First-principles data

Formula & Symmetry & Case & Method & Remark & Result & expt. \\
\hline
rhombohedral perovskite GaLaO₃ & - & - & DFT-HSE06 & - & calculated widest gap near the Fermi level 5.500 eV; calculated gap between filled and empty levels 5.500 eV & GaLaO3 (orthorhombic perovskite, Pnma): band gap 4.4 eV \\
ordered Mg₀.₂Cd₀.₈S₀.₆Se₀.₄ & P1 & - & HISS & - & calculated widest gap near the Fermi level 2.194 eV; calculated gap between filled and empty levels 2.194 eV & - \\
BiSrCsBr₆ & P312 & neutral Bi_Br center, supercell size: 27 atoms & DD-r2SCANH & - & calculated widest gap near the Fermi level 3.563 eV; calculated gap between filled and empty levels 3.563 eV; net spin moment of the cell 2 μB; largest spin moment on one atom 1.030 μB & - \\
Rb2As3 & Fmmm & - & DFT-r2SCAN & - & calculated widest gap near the Fermi level 0.653 eV; calculated gap between filled and empty levels 0.653 eV & - \\
wurtzite GaP & - & Ni_Ga center, substituted fraction x = 1/18 & DFT (LDA) & doubtful: the moment doesn't fit the electron count, so bands are partly filled on this k-mesh & calculated widest gap near the Fermi level 0.845 eV; calculated gap between filled and empty levels 0.000 eV & GaP (P63mc): band gap 2.19 eV (nanostructure, film, 10 K, photoluminescence excitation) \\
pyrite-type GeN2 & Pa-3 & Bi substituting for Ge, 1 in 8 & DFT-PBEsol & - & calculated widest gap near the Fermi level 0.673 eV; calculated gap between filled and empty levels 0.000 eV & - \\
AlZn₂AgO₄ & I4̄2m & Pb_Al center, substituted fraction x = 1/4 & DFT (LDA) & doubtful & calculated widest gap near the Fermi level 0.616 eV & - \\
CdTlNaTe₂ & C2/m & neutral Liᵢ center, supercell size: 30 atoms & DFT-PBEsol & - & calculated widest gap near the Fermi level 1.010 eV; calculated gap between filled and empty levels 0.000 eV & - \\